RbCl (P6_3/mmc, no. 194) was studied in DFT (PBE), where its atomic volume equals 46.1 Å³/atom. Experimentally, RbCl (Fm-3m) has a volume of 35.60 Å³/atom (diffraction).

Within DFT (PBE), Mn6Ni8Au8Si7 (Fm-3m) is found to have a magnetization M of 0.84 Bohr magnetons per atom.

Within PET-MAD-S 1.6 (machine-learned potential), InBAl2As4 (Pm) is found to have a min. optical phonon freq. at Γ (imag. as negative) of 70.26 1/cm.

GeSi3O8 (P3, no. 143) ((0001) biaxial strain, ε = +2.4%) was studied in rigid-ion Morse (force field) (remark: doubtful), where its atomic volume equals 18.3 Å³/atom.

A sheet of MoS2 (+1.6% uniaxial strain in its plane, at right angles to a shortest lattice vector, other dimensions held) was studied in SevenNet-l3i5 (machine-learned potential) (remark: without LO-TO splitting), where its highest-frequency Γ mode without LO–TO splitting equals 463 1/cm.

Within MS2, wurtzite SiGe (P63mc) (remark: doubtful: it includes the strain energy of another functional's geometry) is found to have a total energy with respect to the Cm structure of 31.32 meV atom⁻¹.

Within DFT-LDA, Al4NSb3 (P-4m2, no. 115) is found to have a calculated Eg of 0.00 eV.

Within DFT (PBE), InYN2 (P4/mmm, no. 123) (remark: without LO-TO splitting) is found to have a highest-frequency Γ mode without LO–TO splitting of 445 1/cm.

Within DFT (PBE), ZrHf4C2N3 (Imm2, no. 44) ((001) biaxial strain, ε = -1.5%) is found to have a longest N bond length in the first coordination shell of 2.331 Å and an ε⊥ (normal to the (001) plane) of 0.908 %.

HgSnS2 (P-6m2) was studied in rev-vdW-DF2, where its formation energy from the elements equals -0.15 eV/atom.

Al2S3 (R-3c) was studied in HSE06@PBE, where its calculated minimum direct band gap equals 3.652 eV. Experiment gives Al2S3 (α, P61) a band gap of 4.1 eV (300 K).

Within r2SCAN meta-GGA, tetragonal InTlTe2 (I4/mcm, no. 140) is found to have a calculated minimum direct band gap of 1.071 eV.

Within DFT (PBEsol), orthorhombic MgSiN2 (Pna2_1, no. 33) is found to have an electron band mass of 0.35 mₑ.

Within DFT (PBEsol), NiPd3Ge4 (Pm, no. 6) (under an applied pressure of 2.5 GPa) is found to have an atomic volume of 14.9 Å³/atom.

In5AlN6 (P31m, no. 157) was studied in GFN1-xTB (tight binding), where its atomic volume equals 16.5 Å³/atom.

Al2InScAs4 (P4/mmm, no. 123) was studied in DFT (PBEsol), where its atomic volume equals 19.9 Å³/atom.

Within DFT-LDA, layered perovskite Sr2MoO4 (I4/mmm) (on the lattice of Sr2SnO4) is found to have a magnetization M of 0.14 Bohr magnetons per atom.

Co3Fe2LiO8 (R3m, no. 160) was studied in r2SCAN meta-GGA, where its magnetization M equals 0.00 Bohr magnetons per atom.

Within PET-OMat-S (machine-learned potential), Ni4PdCoFe2 (Pmmm, no. 47) is found to have an atomic volume of 11.7 Å³/atom.

Pb2ZrTiO6 (P4mm) was studied in DFT (PBE), where its total energy with respect to the P4/mmm structure equals -49.32 meV atom⁻¹.

Sc2Cd2CP2 (P-6m2) was studied in PET-OMAD-S (machine-learned potential), where its min. optical phonon freq. at Γ (imag. as negative) equals 70.02 1/cm.

Within r2SCAN meta-GGA, Zr3SiO8 (P-43m, no. 215) (+1.2% [110] uniaxial strain) is found to have an atomic volume of 10.7 Å³/atom.

Sr2FeGaF9 (P21) was studied in PBE+U, where its formation energy from the elements equals -3.45 eV/atom.

double perovskite AgKCs2F6 was studied in WC, where its atomic volume equals 19.4 Å³/atom. As measured, it has a volume of 19.31 Å³/atom (diffraction).